First-principles data

Within r2SCAN meta-GGA, Li2ZnGeS2Se2 (C2) is found to have a static dielectric constant of 7.9.
MgN3O6Rb (R3, No. 146) was studied in r2SCAN meta-GGA, where its static dielectric constant equals 6.7.
Within GGA-PBEsol, K2NiF4-type calcium orthosilicate (under biaxial strain of +2% in the (100) plane, other dimensions fixed) is found to have a static dielectric constant of 19.1.
Within r²SCAN+D4, F3HLi4 (Pm-3m, No. 221) (strained +1.5% in shear between [110] and [001]) is found to have a static dielectric constant of 9.0.
Within GGA-PBEsol, ordered MgSn0.5Si0.5N2 (I-42m, No. 121) is found to have a static dielectric constant of 9.6.
Within GGA-PBEsol, ordered LiIn0.5Ga0.5Se2 (I-4, No. 82) (8 GPa) is found to have a static dielectric constant of 9.0.
Within GGA-PBEsol, K2P2Si (Ibam, No. 72) is found to have a static dielectric constant of 10.1.
Within GGA-PBEsol, O5PbSr4 (I4, No. 79) is found to have a static dielectric constant of 27.9.
Within r²SCAN+D3(BJ), CrVO4-type gallium(III) phosphate is found to have a static dielectric constant of 9.5. In the lab, GaPO4 (P3121) shows a static permittivity of 6.6 (single crystal, along c, 293 K, dielectric measurement at 50 kHz).
Within GGA-PBEsol, AsCu3K2PRb (R3m, No. 160) (remark: doubtful) is found to have a static dielectric constant of 11.8.
Ag3S2Se2V (Cmm2, No. 35) was studied in GGA-PBEsol (remark: doubtful), where its static dielectric constant equals 7.2.
zinc metasilicate ilmenite (10 GPa) was studied in r2SCAN meta-GGA, where its static dielectric constant equals 10.9.
Within r2SCAN meta-GGA, BaSrCa3O5 (Cm) is found to have a static dielectric constant of 25.2.
orthorhombic yttrium indate was studied in r2SCAN meta-GGA, where its static dielectric constant equals 35.3. As measured, YInO3 (hexagonal, P63cm) has a static permittivity of 10 (298 K, impedance analysis).
ordered BeCdZn0.5Hg0.5S3 (Cm, No. 8) (strained +2.25% in shear between [100] and [010]) was studied in r2SCAN meta-GGA, where its static dielectric constant equals 10.9.
Within r2SCAN meta-GGA, ordered Ba0.25Sr0.5Ca0.25S (Cmmm, No. 65) is found to have a static dielectric constant of 11.3.
alpha-divanadium pentoxide (Pmmn, No. 59) (biaxially strained by +1.5% in the (100) plane) was studied in r2SCAN meta-GGA, where its static dielectric constant equals 16.1. In the lab, unstrained V2O5 (Pmmn) shows a static permittivity of 14.
Within GGA-PBEsol, KScTe2 (R-3m) (remark: doubtful) is found to have a static dielectric constant of 16.4.
Cd2SnO4 (dicadmium stannate) (C2/m, No. 12) was studied in GGA-PBEsol (remark: doubtful), where its static dielectric constant equals 14.9.
Within GGA-PBEsol, SrO (strontium monoxide) (P6_3/mmc, No. 194) (P63/mmc before relaxation) is found to have a static dielectric constant of 10.3. As measured, SrO (Fm-3m) has a static permittivity of 13.3 (273 K, dielectric measurement at 2 MHz).
Within r2SCAN meta-GGA, Cl3Cu2IZn (Cm, No. 8) is found to have a static dielectric constant of 6.3.
Within r2SCAN meta-GGA, CaF6Ge (Fm-3m, No. 225) is found to have a static dielectric constant of 4.4.
Within GGA-PBEsol, B1 magnesium selenide is found to have a static dielectric constant of 17.2.
CdIn2Se4 (cadmium indium selenide) (P-42m, No. 111) was studied in r2SCAN meta-GGA, where its static dielectric constant equals 10.3.
Within r2SCAN meta-GGA, Ga2MgSSe2Te (P1, No. 1) is found to have a static dielectric constant of 9.0.
Within GGA-PBEsol, Au3FrS2 (P-3m1, No. 164) is found to have a static dielectric constant of 8.7.
Al2As3B2P (Cm, No. 8) was studied in r2SCAN meta-GGA (remark: doubtful), where its static dielectric constant equals 10.5.
Within r²SCAN+D3(BJ)-ATM, K2TeO4 (I-42m) is found to have a static dielectric constant of 4.0.
LaLuV2O8 (I-4m2) was studied in r2SCAN meta-GGA, where its static dielectric constant equals 12.7.
Within GGA-PBEsol, F6InNaSr (P312, No. 149) (2.5 GPa) is found to have a static dielectric constant of 8.3.
ordered Cd0.8Hg0.2S (I-4m2, No. 119) was studied in GGA-PBEsol (remark: doubtful), where its static dielectric constant equals 12.1.
YInGe2O7 (C2) was studied in r2SCAN meta-GGA, where its static dielectric constant equals 10.4.